DFT results

La2Hf2O5Se2(101) (space group #139) (4.0 Å thick layer) was studied in DFT-r2SCAN, where its calculated band gap equals 2.88 eV. SiP (space group Pnnm) was studied in DFT-HSE06, where its calculated band gap equals 1.36 eV. Measurements on SiP (Cmc21) find a band gap of 1.71 eV. Within DFT-HSE06, KTaO3(10-11) (space group #148) (13.6 Å thick layer) is found to have a calculated band gap of 5.80 eV. Experimentally, bulk KTaO3 (Pm-3m) has a band gap of 3.5 eV (powder, diffuse reflectance). The (10-11) surface of RhPd4 (space group R-3m) (7.1 Å film) was studied in DFT-HSE06, where its calculated band gap equals 0.00 eV. NiAlS2(110) (space group #122) (3.7 Å thick layer) was studied in DFT-HSE06, where its calculated band gap equals 2.98 eV. Within DFT-PBEsol, Ti2NbIn(110) (space group #225) (9.2 Å thick layer) is found to have a calculated band gap of 0.00 eV. The (010) surface of LiVTiSe4 (space group Cm) (3.5 Å film) was studied in HISS, where its calculated band gap equals 2.39 eV. Within PBEsol+DMFT, BaV2F6(10-11) (space group #162) (14.3 Å thick layer) (remark: not the ground state) is found to have a calculated band gap of 3.94 eV.